Compound  Space group  Case  Method  Theoretical band gap [eV]  observed
rhombohedral Bi2Se3  -  -  PBE0  1.80  band gap = 0.27 eV (tetradymite, 298 K)
CuGeSiP3  Cm  -  GW (G0W0@HSE06)  0.59  -
Li3Ni(PO4)2  C2/m  -  HSE06  0.87  -
CaFeCl6  C2/c  -  HSE06  1.56  -
wurtz-stannite Cu2ZnSiS4  -  at the r2SCAN geometry  G0W0@r2SCAN  2.76  band gap = 2.97 eV (wurtz-stannite, 300 K, indirect)
IrMoTe4  P1  -  r2SCAN+rVV10  0.18  -
U2N3  P-3m1  -  HSE06  0.79  -
BaAg2SnS4  I222  -  GW (G0W0@r2SCAN)  1.74  band gap = 1.77 eV (orthorhombic, single crystal)
AgCd2InS4  I-42m  -  GW (G0W0@r2SCAN)  2.04  -
CuNb3O8  P21/c  on the r2SCAN structure  G0W0@r2SCAN  1.24  band gap = 1.27 eV (powder, optical absorption edge)
Ca3PaN4  P2/c  -  HSE06  0.53  -
wurtzite ZnO  P63mc  on the r2SCAN structure  evGW0  3.51  band gap = 3.3 eV (adamantine, 300 K)
chalcopyrite CuGaTe2  -  geometry optimized at the r²SCAN+rVV10 level  G0W0@r2SCAN  1.41  band gap = 1.2 eV (chalcopyrite, 300 K)
LiBaPuS3  P21/m  -  HSE06  1.62  -
Ag2BeSnSe4  I-4  -  GW (G0W0@r2SCAN)  1.66  -
chalcopyrite CuGaSe2  I-42d  -  GW (G0W0@r2SCAN)  1.34  band gap = 1.68 eV (bulk)
Ba2YPdO6  Fm-3m  -  HSE06  0.26  -
K4Pu3ZrTe8  R-3m  -  HSE06  0.44  -
Ca3Am2Sb3O14  C2/m  -  HSE06  0.31  -
SrScIrO6  P312  -  HSE06  0.95  -
Na3ZrV2S6  C2/m  -  HSE06  1.26  -
Ba2Cu2RhO6  R-3m  -  HSE06  1.25  -
AgVTeO6  P-31c  -  GW (G0W0@HSE06)  1.45  -
Rb3Ce3MgSe8  R-3m  -  HSE06  1.43  -
Li3Cu4NiO8  C2/m  -  HSE06  0.21  -
Fr2NaHgF6  Fm-3m  -  HSE06  0.70  -
Ruddlesden-Popper Sr2TiO4  I4/mmm  on the r2SCAN structure  G0W0@r2SCAN, plus r2SCAN's shift by spin-orbit coupling  3.79  band gap = 3.52 eV (powder, 295 K, diffuse reflectance)
CuAsP  P21/c  -  GW (G0W0@r2SCAN)  1.19  -
Lu3ScO6  R-3  -  GW (G0W0@r2SCAN)  6.55  -
PaOBr3  C2/m  -  GW (G0W0@r2SCAN)  3.78  -
CuAlTe2  I-42d  on the r2SCAN+rVV10 structure  G0W0@PBE  2.26  band gap = 2.06 eV (chalcopyrite, 300 K)
pseudobrookite-type MgTi2O5  -  at the r2SCAN geometry  G0W0@HSE06  5.18  band gap = 3.6 eV (298 K)